First-principles data

crystal  system  experiment  functional  atomic volume [Å3/atom]
high tridymite (silicon(IV) oxide)  +2.4% uniaxial deformation along [11-20]  unstrained SiO2 (P63/mmc): volume 15.23 Å³/atom (diffraction)  GGA-PBEsol  17.5